BiAgO2 (C2/m, #12) was studied in DFT (PBEsol), where its calculated band-gap energy equals 1.1 eV. ordered Ga0.5In0.25Al0.25As (P3m1, #156) was studied in DFT-LDA, where its calculated band-gap energy equals 0.0 eV. Within GFN1-xTB (tight binding), γ-CuI (F-43m, #216) (started as zinc blende) is found to have a calculated band-gap energy of 2.7 eV. Experiment gives CuI (F-43m) a band gap of 3.06 eV (sphalerite, 298 K). Within DFT (PBE), a two-dimensional structure of ordered PbSi2As1.5P1.5 (on the lattice of Si4Ge2As3P3) is found to have a calculated band-gap energy of 0.9 eV. Within DFT (PBE), WNbO5 (Pm, #6) (at 12 GPa) is found to have a calculated band-gap energy of 0.0 eV. Within DFT (PBEsol), ordered Ga0.5Al0.5As (Cm, #8) (+0.75% uniaxial strain along [100]) is found to have a calculated band-gap energy of 1.0 eV. Within DFT-LDA, MoTaTi2Si4 (Pmm2, #25) (+0.75% biaxial strain in the (001) plane) is found to have a calculated band-gap energy of 0.0 eV. Within PBE0@PBE, a two-dimensional structure of ordered Sn0.5Ge0.5S (on the lattice of SnGeSe2) is found to have a calculated band-gap energy of 2.8 eV. BiNa6As (P4/mmm, #123) was studied in DFT (r2SCAN), where its calculated band-gap energy equals 0.4 eV. beta-Ge3N4 (+1% biaxial strain in the (0001) plane) was studied in DFT (PBE), where its calculated band-gap energy equals 1.5 eV. Within HSE06@PBE, InLiO2 (P4/nmm, #129) (-0.75% biaxial strain in the (001) plane) is found to have a calculated band-gap energy of 2.6 eV. Experimentally, InLiO2 (I41/amd) has an optical gap of 4.0 eV (from a Tauc plot, at an unstated temperature, by diffuse reflectance, on a powder). Within DFT-LDA, PbGe5 (P21, #4) (+1% biaxial strain in the (001) plane) (remark: doubtful: so small a gap may close between the k-points) is found to have a calculated band-gap energy of 0.0 eV. BrF3 (Cmc21, #36) was studied in GW (G0W0@PBE), where its calculated band-gap energy equals 5.3 eV. Within DFT (PBEsol), Ga2AgHf (P4/mmm, #123) is found to have a calculated band-gap energy of 0.0 eV. Within AM05, PbPtSi (F-43m, #216) is found to have a calculated band-gap energy of 0.0 eV. HgAc4CuGe2 (R-3m, #166) (on the lattice of LiAc4HgGe2) was studied in DFT (r2SCAN), where its calculated band-gap energy equals 0.0 eV.